Ra₃BaCo₄O₁₂ [P6̄m2] was studied in r2SCAN+U (remark: the magnetic order is undecided), where its largest atomic moment equals 0.98 μB, its magnetisation equals 0.00 T and its lead of parallel spins over the best other order equals 0.0 meV per magnetic atom. Within r2SCAN meta-GGA, CaGeOsO5 [C2/c] is found to have a largest atomic moment of 0.66 μB, a magnetisation of 0.00 T and a lead of parallel spins over the best other order of -119 meV per magnetic atom. RbV₂S₂F [P4/mmm] was studied in r2SCAN+rVV10, where its largest atomic moment equals 1.99 μB, its magnetisation equals 0.00 T and its lead of parallel spins over the best other order equals -396 meV per magnetic atom. europium telluride (EuTe) [F4̄3m] was studied in r2SCAN+D3, where its largest atomic moment equals 6.92 μB, its magnetisation equals 0.84 T and its lead of parallel spins over the best other order equals 3 meV per magnetic atom. In experiments on EuTe (NaCl type, Fm-3m), the ordered moment is 6.94 μB (for Eu, extrapolated to 0 K). Within r2SCAN meta-GGA, Sc₂Os₃Si [P6₃/mmc] is found to have a largest atomic moment of 0.47 μB, a magnetisation of 0.18 T, a size of the spin polarisation at Fermi level of 26 % and a lead of parallel spins over the best other order of 3 meV per magnetic atom. MnCo₃ [Pm3̄m] was studied in r2SCAN meta-GGA, where its largest atomic moment equals 3.49 μB, its magnetisation equals 2.24 T, its size of the spin polarisation at Fermi level equals 61 % and its lead of parallel spins over the best other order equals 95 meV per magnetic atom. Experimentally, Co0.75Mn0.25 (alloy, Fm-3m) has an ordered moment of 0.6 μB (for Co, average moment) and a saturation moment per atom of 0.5 μB (magnetisation). Within r2SCAN+U, KZrVF₆ [F4̄3m] is found to have a largest atomic moment of 2.25 μB and a magnetisation of 0.00 T. Within r2SCAN meta-GGA, VO [C2/m] is found to have a largest atomic moment of 2.01 μB, a magnetisation of 0.00 T and a lead of parallel spins over the best other order of -451 meV per magnetic atom. Within r2SCAN+U, lithium ferrite (LiFe₅O₈) [P4₃32] (remark: the magnetic order is undecided) is found to have a largest atomic moment of 3.92 μB, a magnetisation of 0.40 T and a lead of parallel spins over the best other order of -265 meV per magnetic atom. Measurements on it find a saturation magnetisation of 0.39 T (saturation). CrF3 [R-3c] was studied in r2SCAN meta-GGA, where its largest atomic moment equals 2.37 μB, its magnetisation equals 0.00 T and its lead of parallel spins over the best other order equals -13 meV per magnetic atom. Experiment gives CrF3 (R-3c) an ordered moment of 3 μB (rhombohedral VF3 type, for Cr, neutron diffraction). Na₂MnH₂O [Cc] was studied in HSE06 hybrid DFT, where its largest atomic moment equals 3.72 μB, its magnetisation equals 0.00 T and its lead of parallel spins over the best other order equals -152 meV per magnetic atom. Within r2SCAN meta-GGA, CrNiRh [Cmmm] is found to have a largest atomic moment of 2.71 μB, a magnetisation of 0.00 T, a size of the spin polarisation at Fermi level of 0.0 % and a lead of parallel spins over the best other order of -67 meV per magnetic atom. Within r2SCAN meta-GGA, MgPt₂O₄ [I4₁] is found to have a largest atomic moment of 0.14 μB, a magnetisation of 0.00 T and a lead of parallel spins over the best other order of -4 meV per magnetic atom. Within r2SCAN meta-GGA, europium(II) fluoride (EuF₂) [P4/nmm] (remark: the magnetic order is undecided) is found to have a largest atomic moment of 6.74 μB, a magnetisation of 1.83 T and a lead of parallel spins over the best other order of 0.0 meV per magnetic atom. Within DFT (PBE), B-phase vanadium dioxide is found to have a largest atomic moment of 0.90 μB, a magnetisation of 0.34 T, a size of the spin polarisation at Fermi level of 100 % and a lead of parallel spins over the best other order of 11 meV per magnetic atom. spinel Mn₂VO₄ was studied in r2SCAN meta-GGA (remark: the magnetic order is undecided), where its largest atomic moment equals 4.08 μB, its magnetisation equals 0.90 T, its size of the spin polarisation at Fermi level equals 100 % and its lead of parallel spins over the best other order equals -17 meV per magnetic atom.